DFT results

pyrite-type silicon dioxide in Pa-3, external pressure of 3 GPa | PET-OMAD-S (machine-learned potential) | minimum optical phonon frequency ω_min at the Γ point (imaginary modes negative): 326.4 1/cm
La2ZnCu in Amm2 | PBEsol | minimum optical phonon frequency ω_min at the Γ point (imaginary modes negative): 64.87 1/cm
TaIr3 in P63/mmc | PBEsol | minimum optical phonon frequency ω_min at the Γ point (imaginary modes negative): 111.4 1/cm
CaRuO4 in I4_1/a, -1% (001) biaxial strain | r²SCAN | minimum optical phonon frequency ω_min at the Γ point (imaginary modes negative): 52.43 1/cm
Au5Ag in Cmmm, +0.5% uniaxial strain along [010] | PET-OMAD-S (machine-learned potential) | minimum optical phonon frequency ω_min at the Γ point (imaginary modes negative): 66.99 1/cm
Ba3Zn3SbAs2H3 in R3 | PBEsol | minimum optical phonon frequency ω_min at the Γ point (imaginary modes negative): 74.88 1/cm
SrC2 (strontium dicarbide) in C2/m | vdW-DF3-opt1 | minimum optical phonon frequency ω_min at the Γ point (imaginary modes negative): 61.87 1/cm
CdHg2STe2 in P3m1 | PET-OMat-S (machine-learned potential) | minimum optical phonon frequency ω_min at the Γ point (imaginary modes negative): 19.09 1/cm | lattice thermal conductivity at 300 K, averaged over x, y and z: 0.694 W/m-K | lattice thermal conductivity perpendicular to the c axis at 300 K: 0.737 W/m-K | lattice thermal conductivity parallel to c (300 K): 0.607 W/m-K | mean κ_lat of the monoisotopic crystal at T = 300 K: 0.696 W/m-K
NbAu2 in P6/mmm, at 4 GPa | PET-OMAD-S (machine-learned potential) | minimum optical phonon frequency ω_min at the Γ point (imaginary modes negative): 46.18 1/cm
XeF2 (xenon(II) fluoride) in I4/mmm, external pressure of 6 GPa | vdW-DF3-opt1 | minimum optical phonon frequency ω_min at the Γ point (imaginary modes negative): 186.6 1/cm
RuIrNiAl3 in P3m1 | PBEsol | minimum optical phonon frequency ω_min at the Γ point (imaginary modes negative): 155.4 1/cm | phonon-induced electrical resistivity parallel to the basal plane at 300 K: 9.038 μΩ·cm | phonon-limited resistivity along the c axis at 300 K: 8.539 μΩ·cm | electron-phonon coupling constant λ: 0.210 | electron mean free path λ (300 K): 25.72 nm
Ti3NbAl2 in P-3m1 | HSE06 | minimum optical phonon frequency ω_min at the Γ point (imaginary modes negative): 74.86 1/cm
Ru3Al2Sn in P-3m1, on the lattice of Fe3Al2Sn | PBEsol | minimum optical phonon frequency ω_min at the Γ point (imaginary modes negative): 184.1 1/cm
InSn2 in Fmmm | HSE06 | minimum optical phonon frequency ω_min at the Γ point (imaginary modes negative): 39.16 1/cm
α-quartz GeO2 in P3121 | r2SCAN+D3(BJ) | minimum optical phonon frequency ω_min at the Γ point (imaginary modes negative): 124.0 1/cm | mean clamped-ion dielectric constant: 2.980 | static refractive index n(0) averaged over directions: 1.726 | extraordinary minus ordinary refractive index: 0.029; vs measured: refractive index = 1.735 (quartz), size of the birefringence = 0.04 (hexagonal); GeO2 (P42/mnm): electronic permittivity = 4.4 (along c)
ZrRuFeSn in F-43m | HSE06 | minimum optical phonon frequency ω_min at the Γ point (imaginary modes negative): 196.9 1/cm
YAl2S3 in P-3m1 | HSE06 | minimum optical phonon frequency ω_min at the Γ point (imaginary modes negative): 117.2 1/cm
Zn5InGe in P4/mmm | PBEsol | minimum optical phonon frequency ω_min at the Γ point (imaginary modes negative): 40.46 1/cm
BeHg3S4 in I-42m, -1% (001) biaxial strain | HSE06 | minimum optical phonon frequency ω_min at the Γ point (imaginary modes negative): 33.26 1/cm
Ga5NP4 in Imm2 | r²SCAN | minimum optical phonon frequency ω_min at the Γ point (imaginary modes negative): 85.45 1/cm | lattice thermal conductivity at 300 K, averaged over x, y and z: 29.45 W/m-K | mean κ_lat of the monoisotopic crystal at T = 300 K: 30.60 W/m-K
RbK2H2F in I4/mmm, -0.75% biaxial strain in the (001) plane | r²SCAN | minimum optical phonon frequency ω_min at the Γ point (imaginary modes negative): 58.97 1/cm | mean clamped-ion dielectric constant: 2.399 | static refractive index n(0) averaged over directions: 1.549 | extraordinary minus ordinary refractive index: 0.004
BaEu4Y in P4/mmm | SevenNet-l3i5 (machine-learned potential) | minimum optical phonon frequency ω_min at the Γ point (imaginary modes negative): 24.52 1/cm
GaAl2Sb3 in Immm | LDA | minimum optical phonon frequency ω_min at the Γ point (imaginary modes negative): 33.13 1/cm
B2PAs in P-4m2, under biaxial strain of +1.5% in the (100) plane, other dimensions fixed | PBEsol | minimum optical phonon frequency ω_min at the Γ point (imaginary modes negative): 246.0 1/cm
LaLuCu2O2Se2 in P4mm, -2.4% uniaxial strain along [100], other dimensions held | r2SCAN+D4 | minimum optical phonon frequency ω_min at the Γ point (imaginary modes negative): 56.64 1/cm | mean clamped-ion dielectric constant: 7.352 | static refractive index n(0) averaged over directions: 2.712
Sc2Br4ICl in Cm | rVV10 | minimum optical phonon frequency ω_min at the Γ point (imaginary modes negative): 49.62 1/cm
NbTiMo2 in Imm2 | PBEsol | minimum optical phonon frequency ω_min at the Γ point (imaginary modes negative): 174.9 1/cm | electron-phonon coupling constant λ: 0.434 | electron mean free path λ (300 K): 7.440 nm
VSi2 (vanadium disilicide) in Cmcm, same cell size and shape as TiSi2 | PET-OMAD-S (machine-learned potential) | minimum optical phonon frequency ω_min at the Γ point (imaginary modes negative): 122.4 1/cm
Ga4BP5 in I-4m2 | PBEsol | minimum optical phonon frequency ω_min at the Γ point (imaginary modes negative): 79.62 1/cm
wurtzite magnesium telluride in P6_3mc | PET-MAD-S 1.6 (machine-learned potential) | minimum optical phonon frequency ω_min at the Γ point (imaginary modes negative): 43.84 1/cm
BaSrScAsO6 in F-43m | PBEsol | minimum optical phonon frequency ω_min at the Γ point (imaginary modes negative): 103.3 1/cm | mean clamped-ion dielectric constant: 4.635 | static refractive index n(0) averaged over directions: 2.153 | extraordinary minus ordinary refractive index: 0.000
Sr3BiBr3 in Pm-3m | HISS | minimum optical phonon frequency ω_min at the Γ point (imaginary modes negative): 39.55 1/cm